Q: What does PET-OMAD-S (machine-learned potential) give for A15 Ta<sub>3</sub>Sb (remark: without LO-TO splitting)?
A: The top optical phonon is 219 cm-1.

Q: What does PBEsol give for wurtzite CdSe (space group P63mc) (at 3 GPa) (remark: without LO-TO splitting)?
A: The top optical phonon is 201 cm-1.

Q: What does PET-OMAD-S (machine-learned potential) give for Hf<sub>2</sub>TaC<sub>3</sub> (space group No. 164) (remark: without LO-TO splitting)?
A: The top optical phonon is 657 cm-1.

Task: estimate the PBEsol result for indium monoiodide (space group No. 63) (remark: without LO-TO splitting).
Answer: top optical phonon 88 cm-1

Task: estimate the PBEsol result for silver subfluoride (Ag<sub>2</sub>F) (space group No. 164) (+1% uniaxial strain along [1-100]) (remark: without LO-TO splitting).
Answer: top optical phonon 256 cm-1

Q: What does PET-OMat-S (machine-learned potential) give for BeZnS<sub>2</sub> (space group No. 115) (remark: without LO-TO splitting)?
A: The top optical phonon is 552 cm-1.

Q: What does PBEsol give for TlYSe<sub>2</sub> (space group No. 166) (remark: without LO-TO splitting)?
A: The top optical phonon is 197 cm-1.

Task: estimate the PBEsol result for rock salt lithium iodide (remark: without LO-TO splitting).
Answer: top optical phonon 161 cm-1
Measurements on LiI (Fm-3m) find a highest zone-centre phonon of 144 cm⁻¹ (film, far-infrared transmission).